Calculated properties

hybrid DFT (HSE06) predicts that the lanthanum yttrium oxide LaYO$_{4}$ [Cm] has a V/N of 14 Å³ per atom. PET-MAD-S 1.6 (machine-learned potential) gives the indium gallium arsenide In$_{6}$GaAs$_{7}$ [R3m] a V/N of 28 Å³ per atom. DFT (PBEsol) gives Nb3Fe2Pd [P4/mmm] a V/N of 14 Å³ per atom. hybrid DFT (HSE06) gives the cesium potassium cobalt selenide Cs$_{2}$KCo$_{3}$Se$_{6}$ [C2/m] a V/N of 23 Å³ per atom. SevenNet-0 (machine-learned potential) gives ilmenite-type zinc metastannate a V/N of 12 Å³ per atom. WC gives the barium cadmium oxide BaCdO$_{2}$ [P3$_{1}$21] a V/N of 19 Å³ per atom. In experiments on BaCdO2 (Pnma), the volume is 16.86 Å³/atom (diffraction). DFT (r2SCAN) gives MgZr$_{2}$Rh$_{3}$ intermetallic [P4/mmm] a V/N of 17 Å³ per atom. vdW-DF2 predicts that InSe (indium monoselenide) [C2/m] has a V/N of 34 Å³ per atom. DFT (PBEsol) gives TiO$_{2}$ (titanium dioxide) [Fd-3m] a V/N of 24 Å³ per atom. Measurements on TiO2 (P42/mnm) find a volume of 10.41 Å³/atom (diffraction). AM05 predicts that cubic tin(II) telluride has a V/N of 31 Å³ per atom. Measurements on it find a volume of 31.55 Å³/atom (diffraction). hybrid DFT (HSE06) predicts that B1 indium nitride has a V/N of 12 Å³ per atom. Measurements on InN (P63mc) find a volume of 15.39 Å³/atom (diffraction). DFT (r2SCAN) gives Mo$_{2}$PtNi intermetallic [Pmmm] a V/N of 14 Å³ per atom.